DFT results

| formula | space group | measured | method | theoretical smallest valence-to-conduction band gap at the same k-point [eV] |
|---|---|---|---|---|
| monoclinic AlGa₃P₄ | Cm, #8 | - | r2SCAN+D3(BJ) | 1.948 |
| Pb2ZrSnO6 | P4mm | - | HSE | 3.771 |
| rhombohedral AlZnScO₄ | R3m, #160 | - | HSE | 4.239 |
| beta-GaAlO₃ | - | GaAlO3 (alloy, R-3c): band gap = 6.45 eV (film, XPS energy-loss onset) | GGA-PBE | 3.323 |